| crystal | space group | system | method | remark | result | measured |
|---|---|---|---|---|---|---|
| AlCr₂Cu₂Sm | P6/mmm | - | PBE | - | formation enthalpy 0.00 eV per atom | - |
| Ru11Rh | Amm2 | -1.2% biaxial strain in the (010) plane | GFN1-xTB (tight binding) | - | total energy per atom referenced to zero strain 5.832 meV/atom; average of the two in-plane principal stresses (tension taken as positive) -5.887 GPa | - |
| AsGaInSb | P3m1 | - | PBE | doubtful | stiffness matrix element C44 21.63 GPa; Voigt-Reuss-Hill Poisson ratio ν_VRH 0.281; hardness (Vickers, empirical estimate) 3.600 GPa; longitudinal acoustic velocity (polycrystalline average) 3.841 km/s; transverse elastic wave velocity in the polycrystal 2.120 km/s; elastic-constant Debye temperature TD 226.8 K | - |
| F₃P₃PtTa₂ | Cm | - | PBE+D3(BJ) | - | electron effective mass 0.52 m_e | - |
| NaSnP | P63mc | - | LDA | - | mean atomic volume 24.1 Å^3/atom | - |
| palladium | - | - | PBE | - | average DOS within approximately ±0.2 eV of the Fermi level 2.099 states/eV per atom; average band velocity magnitude at EF 2.945 10⁵ m/s | - |
| AgCuAu | I4mm | - | LAK | - | formation enthalpy -0.01 eV per atom | - |
| alpha-tin(II) oxide | - | under biaxial strain of -0.8% in the (001) plane | revPBE+D3(BJ) | - | average DOS within approximately ±0.2 eV of the Fermi level 0.053 states/eV per atom; total energy per atom referenced to zero strain 1.232 meV/atom; average of the two in-plane principal stresses (tension taken as positive) -1.317 GPa | - |
| FePtSr | Imma | -1.2% uniaxial deformation along [100] | PBEsol | - | mean atomic volume 18.5 Å^3/atom | - |
| CrHf₅In₂ | I4/mcm | - | PBE | - | mean atomic volume 21.4 Å^3/atom | - |
| M'-gadolinium orthotantalate | - | under biaxial strain of +3% in the (100) plane | PBEsol | - | a-axis lattice constant 5.043 Å; length of lattice vector b 5.640 Å; length of lattice vector c 5.496 Å; ρ 8.611 g cm⁻³; mean nearest-neighbor separation 1.994 Å; d_min(O–first shell) 1.880 Å | GdTaO4 (P2/c): a = 5.17 Å (on the paper's own axes) |
| AlB₂N₂P | P3m1 | - | MACE-MPA-0 (machine-learned potential) | - | bulk modulus B 211 GPa | - |
| BaAl2NbO6 | R32 | - | PBEsol | - | ρ 5.837 g cm⁻³; mean nearest-neighbor separation 1.979 Å; a-axis lattice constant 5.326 Å; length of lattice vector c 13.21 Å; ⟨d⟩ from the Nb site to its 3 NNs 2.014 Å | - |
| InN₅Sc₄ | R3̄m | under biaxial strain of +1.6% in the (0001) plane | PBEsol | - | total energy per atom referenced to zero strain 8.358 meV/atom; average of the two in-plane principal stresses (tension taken as positive) 7.199 GPa | - |
| Ba₂O₆SnTi | P4mm | - | r2SCAN | - | mean atomic volume 13.6 Å^3/atom | - |
| BaLa₂Ni₂O₇ | I4/mmm | - | PBE+U | - | largest on-site spin moment 1.480 μ_B | - |
| Pb₂SSe | R3̄m | - | RPBE | - | minimum optical phonon frequency ω_min at the Γ point (imaginary modes negative) 40.79 1/cm | - |
| Ag₂Al₃Co₂ | Cm | - | PBE | - | mean atomic volume 14.7 Å^3/atom | - |
| TiSiO4 | F-43m | at 3 GPa | HSE06 | - | theoretical band-gap energy 6.08 eV | - |
| corundum-type dititanium trioxide | R3̄c | +0.5% uniaxial deformation along [112̄0] | GFN1-xTB (tight binding) | - | mean atomic volume 9.5 Å^3/atom | unstrained Ti2O3 (R-3c): volume = 10.53 Å³/atom (diffraction) |
| C₄NbTa₂W | P6̄m2 | under biaxial strain of -2% in the (0001) plane | PBEsol | - | mean atomic volume 10.7 Å^3/atom | - |
| fluorite-type platinum dialuminide | - | under biaxial strain of -2% in the (001) plane | PBE | - | ρ 7.983 g cm⁻³; mean nearest-neighbor separation 2.564 Å; d_min(Al–first shell) 2.564 Å; longest center-to-vertex distance in the Al coordination polyhedron 2.564 Å; strain perpendicular to the (001) plane 2.693 % | unstrained PtAl2 (Fm-3m): density = 7.963 g/cm³ (X-ray) |
| O₇Sc₂Ti₂ | C2/m | +0.75% uniaxial deformation along [100] | rigid-ion Morse (force field) | - | mean atomic volume 13.2 Å^3/atom | - |
| beta-trisilicon tetranitride | - | - | HSE06@PBE | - | theoretical band-gap energy 5.79 eV | Si3N4 (amorphous): band gap = 5.0 eV (approximate value) |
| rutile GeO2 | P42/mnm | - | HSEsol | - | theoretical minimum direct band gap 3.462 eV | band gap = 4.6 eV (rutile) |
| Fe6PtAu | P4/mmm | +1.5% uniaxial strain along [110] | PBEsol | - | average DOS within approximately ±0.2 eV of the Fermi level 1.005 states/eV per atom; spin polarization ratio near the Fermi energy -61.60 %; largest on-site spin moment 2.662 μ_B; total energy per atom referenced to zero strain 1.528 meV/atom; uniaxial stress σ (positive in tension) 2.348 GPa | - |
| AlInSb₂ | R3m | +6.75% [112̄0]/[0001] shear strain | PET-OMat-S (machine-learned potential) | without LO-TO splitting | ω_max(Γ) 293 1/cm | - |
| AsGa₃P₂ | Cm | Cm configuration | MACE-MPA-0 (machine-learned potential) | - | energy relative to the ordered Imm2 structure 3.763 meV/atom | - |
| Al₂NP | P6̄m2 | - | LDA | without LO-TO splitting | ω_max(Γ) 759 1/cm | - |
| TiMoN2 | P4/mmm | - | LDA | - | formation enthalpy -1.35 eV per atom | - |
| Fe4PtNi3 | P4/mmm | - | EAM (force field) | - | mean atomic volume 11.5 Å^3/atom | - |
| HgNa₃ | Fm3̄m | at a pressure of 6 GPa | rVV10 | - | average DOS within approximately ±0.2 eV of the Fermi level 0.378 states/eV per atom; average band velocity magnitude at EF 8.447 10⁵ m/s | - |